Computed values

| Crystal | Symmetry | Theory | Result | expt. |
|---|---|---|---|---|
| BaCaMgBi2 | Cmc21 | Boltzmann equation in r²SCAN+rVV10 | off-diagonal fraction κOD/κL at 300 K (BTE, r2SCAN) 3.80 %; ratio of largest to smallest principal lattice thermal conductivity at 300 K from the phonon Boltzmann equation at the r²SCAN level 1.74; lowest directional κL at 300 K (r2SCAN, phonon BTE) 1.46 W/mK; average frequency-normalised phonon linewidth at 300 K (Boltzmann transport, r2SCAN) 1.48 %; r²SCAN+rVV10 κl,avg at T = 300 K 1.94 W/mK | - |
| Mg3ZnS4 | P-43m, cubic | Boltzmann equation in r²SCAN | off-diagonal fraction κOD/κL at 300 K (BTE, r2SCAN) 1.53 %; ratio of largest to smallest principal lattice thermal conductivity at 300 K from the phonon Boltzmann equation at the r²SCAN level 1.00; lowest directional κL at 300 K (r2SCAN, phonon BTE) 17.72 W/mK; mode-averaged phonon linewidth normalized by frequency at 300 K with the r2SCAN meta-GGA 0.8 %; isotropic average of the lattice thermal conductivity tensor at 300 K (Boltzmann transport, r2SCAN meta-GGA) 17.72 W/mK | - |
| Ca2In2SeS4 | P-3m1, trigonal | Boltzmann equation in r²SCAN+rVV10 | off-diagonal fraction κOD/κL at 300 K (BTE, r2SCAN) 1.99 %; ratio of largest to smallest principal lattice thermal conductivity at 300 K from the phonon Boltzmann equation at the r²SCAN level 4.83; lowest directional κL at 300 K (r2SCAN, phonon BTE) 2.05 W/mK; average frequency-normalised phonon linewidth at 300 K (Boltzmann transport, r2SCAN) 1.41 %; r²SCAN+rVV10 κl,avg at T = 300 K 7.28 W/mK | - |
| Sr3CaHf4O12 | Pm | Boltzmann equation in r²SCAN | off-diagonal fraction κOD/κL at 300 K (BTE, r2SCAN) 15.62 %; ratio of largest to smallest principal lattice thermal conductivity at 300 K from the phonon Boltzmann equation at the r²SCAN level 1.05; lowest directional κL at 300 K (r2SCAN, phonon BTE) 3.81 W/mK; average frequency-normalised phonon linewidth at 300 K (Boltzmann transport, r2SCAN) 2.70 %; isotropic average of the lattice thermal conductivity tensor at 300 K (Boltzmann transport, r2SCAN meta-GGA) 3.88 W/mK; isotropically averaged lattice contribution to the thermal conductivity for a crystallite size of 20 nm at 300 K (DFT, r2SCAN) 2.16 W/mK | - |
| BaY2Te4 | Pnma, orthorhombic | Boltzmann equation in r²SCAN+rVV10 | off-diagonal fraction κOD/κL at 300 K (BTE, r2SCAN) 9.87 %; ratio of largest to smallest principal lattice thermal conductivity at 300 K from the phonon Boltzmann equation at the r²SCAN level 2.35; lowest directional κL at 300 K (r2SCAN, phonon BTE) 1.19 W/mK; average frequency-normalised phonon linewidth at 300 K (Boltzmann transport, r2SCAN) 1.31 %; isotropic average of the lattice thermal conductivity tensor at 300 K (Boltzmann transport, r2SCAN meta-GGA) 1.79 W/mK | - |
| CdGaAsS | R3m | Boltzmann equation in r²SCAN | off-diagonal fraction κOD/κL at 300 K (BTE, r2SCAN) 0.45 %; ratio of largest to smallest principal lattice thermal conductivity at 300 K from the phonon Boltzmann equation at the r²SCAN level 1.21; lowest directional κL at 300 K (r2SCAN, phonon BTE) 12.13 W/mK; average frequency-normalised phonon linewidth at 300 K (Boltzmann transport, r2SCAN) 0.93 %; orientationally averaged κ_lat at 300 K from r2SCAN 13.8 W/mK | - |
| BaSrCoN2 | C2/m, monoclinic | Boltzmann equation in r²SCAN | off-diagonal fraction κOD/κL at 300 K (BTE, r2SCAN) 10.87 %; mode-averaged phonon linewidth normalized by frequency at 300 K with the r2SCAN meta-GGA 4.2 % | - |
| Sr2CuGaO3S | P4/nmm | Boltzmann equation in r²SCAN+rVV10 | off-diagonal fraction κOD/κL at 300 K (BTE, r2SCAN) 10.71 %; ratio of largest to smallest principal lattice thermal conductivity at 300 K from the phonon Boltzmann equation at the r²SCAN level 2.36; lowest directional κL at 300 K (r2SCAN, phonon BTE) 1.71 W/mK; average frequency-normalised phonon linewidth at 300 K (Boltzmann transport, r2SCAN) 4.17 %; isotropic average of the lattice thermal conductivity tensor at 300 K (Boltzmann transport, r2SCAN meta-GGA) 3.25 W/mK | - |
| Ga2PbTe | I-42d | Boltzmann equation in r²SCAN+rVV10 | off-diagonal fraction κOD/κL at 300 K (BTE, r2SCAN) 1.77 %; average frequency-normalised phonon linewidth at 300 K (Boltzmann transport, r2SCAN) 1.23 % | - |
| Li2C2 | Immm, orthorhombic | Boltzmann equation in r²SCAN | off-diagonal fraction κOD/κL at 300 K (BTE, r2SCAN) 5.07 %; ratio of largest to smallest principal lattice thermal conductivity at 300 K from the phonon Boltzmann equation at the r²SCAN level 1.66; lowest directional κL at 300 K (r2SCAN, phonon BTE) 7.00 W/mK; average frequency-normalised phonon linewidth at 300 K (Boltzmann transport, r2SCAN) 6.07 %; isotropic average of the lattice thermal conductivity tensor at 300 K (Boltzmann transport, r2SCAN meta-GGA) 8.64 W/mK; isotropically averaged lattice contribution to the thermal conductivity for a crystallite size of 20 nm at 300 K (DFT, r2SCAN) 4.99 W/mK | - |
| CaO | - | Boltzmann equation in r²SCAN | off-diagonal fraction κOD/κL at 300 K (BTE, r2SCAN) 0.53 %; ratio of largest to smallest principal lattice thermal conductivity at 300 K from the phonon Boltzmann equation at the r²SCAN level 1.00; lowest directional κL at 300 K (r2SCAN, phonon BTE) 28.25 W/mK; mode-averaged phonon linewidth normalized by frequency at 300 K with the r2SCAN meta-GGA 1.5 %; orientationally averaged κ_lat at 300 K from r2SCAN 28.25 W/mK | thermal conductivity = 14 W/(m K) (ceramic, pore-free) |
| Ga4GeSb2Te | I-42m, tetragonal | Boltzmann equation in r²SCAN | off-diagonal fraction κOD/κL at 300 K (BTE, r2SCAN) 0.77 %; r2SCAN anisotropy ratio (max/min) of the lattice thermal conductivity κL at 300 K 1.08; r2SCAN phonon thermal conductivity κph in the direction of poorest heat conduction at 300 K 12.35 W/mK; mode-averaged phonon linewidth normalized by frequency at 300 K with the r2SCAN meta-GGA 0.7 %; isotropic average of the lattice thermal conductivity tensor at 300 K (Boltzmann transport, r2SCAN meta-GGA) 12.99 W/mK | - |
| Cu2ZnSnS4 | I-42m, tetragonal | Boltzmann equation in r²SCAN | off-diagonal fraction κOD/κL at 300 K (BTE, r2SCAN) 1.62 %; ratio of largest to smallest principal lattice thermal conductivity at 300 K from the phonon Boltzmann equation at the r²SCAN level 1.05; lowest directional κL at 300 K (r2SCAN, phonon BTE) 9.51 W/mK; average frequency-normalised phonon linewidth at 300 K (Boltzmann transport, r2SCAN) 1.98 %; isotropic average of the lattice thermal conductivity tensor at 300 K (Boltzmann transport, r2SCAN meta-GGA) 9.84 W/mK; isotropically averaged lattice contribution to the thermal conductivity for a crystallite size of 20 nm at 300 K (DFT, r2SCAN) 2.12 W/mK | thermal conductivity = 3 W/(m K) (300 K, measured total conductivity of a poor electrical conductor) |
| 2H-WSe2 | P63/mmc | Boltzmann equation in r²SCAN+rVV10 | off-diagonal fraction κOD/κL at 300 K (BTE, r2SCAN) 0.08 %; ratio of largest to smallest principal lattice thermal conductivity at 300 K from the phonon Boltzmann equation at the r²SCAN level 21.05; lowest directional κL at 300 K (r2SCAN, phonon BTE) 2.74 W/mK; average frequency-normalised phonon linewidth at 300 K (Boltzmann transport, r2SCAN) 0.21 %; isotropic average of the lattice thermal conductivity tensor at 300 K (Boltzmann transport, r2SCAN meta-GGA) 39.35 W/mK; average lattice thermal conductivity at 300 K for a grain size of 20 nm (r2SCAN+rVV10) 5.81 W/mK | thermal conductivity = 2.45 W/(m K) (along c, 295 K, time-domain thermoreflectance) |
| RbGe3As3 | Pnma, orthorhombic | Boltzmann equation in r²SCAN | off-diagonal fraction κOD/κL at 300 K (BTE, r2SCAN) 4.40 %; r2SCAN anisotropy ratio (max/min) of the lattice thermal conductivity κL at 300 K 12.95; r2SCAN phonon thermal conductivity κph in the direction of poorest heat conduction at 300 K 0.35 W/mK; mode-averaged phonon linewidth normalized by frequency at 300 K with the r2SCAN meta-GGA 1.5 %; isotropic average of the lattice thermal conductivity tensor at 300 K (Boltzmann transport, r2SCAN meta-GGA) 1.91 W/mK | - |
| AgZn2AlTe4 | I-42m, tetragonal | Boltzmann equation in r²SCAN | off-diagonal fraction κOD/κL at 300 K (BTE, r2SCAN) 1.82 %; ratio of largest to smallest principal lattice thermal conductivity at 300 K from the phonon Boltzmann equation at the r²SCAN level 1.12; lowest directional κL at 300 K (r2SCAN, phonon BTE) 4.17 W/mK; average frequency-normalised phonon linewidth at 300 K (Boltzmann transport, r2SCAN) 1.35 %; orientationally averaged κ_lat at 300 K from r2SCAN 4.51 W/mK | - |